| formula | symmetry | case | theory | remark | result | experiment |
|---|---|---|---|---|---|---|
| α-quartz silica | P3121, trigonal | under biaxial strain of +3% in the (0001) plane, other dimensions fixed | PBEsol | - | mean distance to the nearest neighbour 1.622 Å; shortest distance from O to its first shell of neighbours 1.622 Å; longest distance from O to its first shell of neighbours 1.623 Å | - |
| AgFe | P4/mmm, tetragonal | - | r²SCAN | - | net magnetic moment 1.50 μB per atom | - |
| KCuP | P63/mmc | - | PET-OMAD-S (machine-learned potential) | - | elastic constant C44 15.87 GPa; Poisson's ratio (Hill average) 0.325; longitudinal speed of sound in a polycrystal 4.550 km/s; transverse speed of sound in a polycrystal 2.317 km/s; elastic Debye temperature 275.7 K | - |
| AlSb | F-43m | +1.5% uniaxial strain along [111] | PBE+D3(BJ) | - | computed band gap 1.16 eV | unstrained AlSb (F-43m): band gap 1.65 eV (indirect) |
| Al3Cu2Ir | P4/mmm, tetragonal | - | PET-OMAD-S (machine-learned potential) | without LO-TO splitting | highest zone-center phonon frequency 380 cm⁻¹ | - |
| Ag3OI | Pm-3m | - | PBEsol | - | density 8.261 g/cm³; mean distance to the nearest neighbour 2.460 Å; lattice constant a 4.543 Å; mean distance from the Ag site to its 2 nearest neighbours 2.272 Å | - |
| cubic barium fluoride | Fm-3m, cubic | at 2 GPa | PBE+D3(BJ) | - | computed band gap 6.86 eV | BaF2 (Fm-3m) at ambient pressure: band gap 10.5 eV |
| SrCd2As2 | P-3m1 | - | WC | - | volume 25.0 Å³ per atom | - |
| AlPb3 | Pm-3m | - | PET-OMAD-S (machine-learned potential) | - | volume 27.6 Å³ per atom | - |
| TiHfC | R3m, rhombohedral | - | PBEsol | - | density 9.180 g/cm³; mean distance to the nearest neighbour 2.156 Å; lattice constant a 3.166 Å; lattice constant c 14.90 Å; mean distance from the Hf site to its 3 nearest neighbours 2.254 Å | - |
| PbSiGe2 | P-4m2, tetragonal | - | rSCAN | - | density of states within about 0.2 eV of the Fermi level 0.061 states/eV per atom | - |
| InAlSb2 | P-4m2 | on the lattice of GaAlSb2 | HSE06 | - | computed band gap 1.26 eV | - |
| CaCN2 (calcium cyanamide) | R-3m, rhombohedral | ε_biax = +0.8% in the (0001) plane | PBE | - | hole mass (harmonic mean over directions) 0.872 m_e; energy relative to the unstrained cell 0.611 meV/atom; mean in-plane stress, positive in tension 0.811 GPa | - |
| CrB-type niobium monoboride | Cmcm, orthorhombic | -1% [010] uniaxial strain | PBE | - | density of states within about 0.2 eV of the Fermi level 0.230 states/eV per atom; mean Fermi velocity 5.881 10⁵ m/s | - |
| MoP | P-6m2 | +4.5% biaxial strain in the (10-10) plane, other dimensions held | PBEsol | - | lowest optical phonon at the zone centre (negative if imaginary) 332.4 cm⁻¹; electron-phonon coupling constant λ 0.326; electrons' mean free path at 300 K 7.839 nm | - |
| MgGeN2 | P3m1 | +1.6% biaxial strain in the (0001) plane | LDA | - | energy relative to the unstrained cell 5.742 meV/atom; mean in-plane stress, positive in tension 4.668 GPa | - |